{"formula": "AgPdAl2", "sg": "Fm-3m", "case": "neutral Al vacancy, 32-atom cell", "xc": "DFT-r2SCAN", "mean outward relaxation of the nearest neighbours around the defect [Å]": -0.033, "largest atomic shift in the host crystal [Å]": 0.148}
{"formula": "(1 0 0) α-cristobalite SiO2 surface", "sg": "P43212", "case": "5.0 Å thick layer", "xc": "r²SCAN+D3(BJ)", "remark": "doubtful: it includes the strain energy of another functional's geometry", "surface energy per unit area [J/m2]": 0.8, "expt.": "SiO2 (phase not stated): mean surface energy = 0.287 J/m² (surface free energy in vacuo)"}
{"formula": "ordered Sc0.5Al0.5N", "sg": "P4/mmm", "xc": "DFT-PBEsol", "frequency of the highest optical mode at Γ in the computed cell [cm⁻¹]": 630.3, "mixing energy relative to ScN and AlN in the Fm-3m structure [meV/atom]": 184.3}
{"formula": "(11-20) ordered Hf0.5Zr0.5N surface", "sg": "P-6m2", "case": "7.9 Å thick layer", "xc": "DFT-PBEsol", "E_vac − E_F [eV]": 3.8}
{"formula": "(1 1 0) zinc-blende CdTe surface", "sg": "F-43m", "case": "7.0 Å thick layer", "xc": "LAK", "remark": "doubtful: it includes the strain energy of another functional's geometry", "surface energy per unit area [J/m2]": 0.3}
{"formula": "(0 1 0) WIrO4 surface", "sg": "Cmmm", "case": "10.0 Å thick layer", "xc": "DFT-PBEsol", "E_vac − E_F [eV]": 4.8}
{"formula": "YLuO3", "sg": "C2/m", "xc": "DFT-PBEsol", "static ε_r": 21}
{"formula": "double perovskite Cs2AgInF6", "sg": "Fm-3m", "case": "(110) surface, 6.4 Å film", "xc": "DFT-PBEsol", "surface energy per unit area [J/m2]": 0.3}
{"formula": "ordered Sc0.2In0.6Al0.2N", "sg": "R3m", "case": "neutral interstitial O atom, 30-atom host supercell, chemical potentials taken from the elemental phases", "xc": "DFT-PBEsol", "formation energy [eV]": -0.9}
{"formula": "3R-WS2", "sg": "R3m", "case": "2D slab, 1-layer-thick film", "xc": "optB88-vdW", "ionisation energy [eV]": 6.0, "expt.": "WS2 (R3m): ionisation energy = 5.74 eV (film, 1 layer)"}
{"formula": "(0 1 0) monoclinic LiBO2 surface", "case": "8.7 Å thick layer", "xc": "DFT-PBEsol", "ionisation energy [eV]": 6.4}
{"formula": "HfNbS4", "sg": "P-3m1", "case": "vanadium at the Nb position, 1-in-4 replacement", "xc": "SevenNet-0 (machine-learned potential)", "remark": "doubtful: it includes the strain energy of another functional's geometry", "substitutional energy [eV]": 0.5}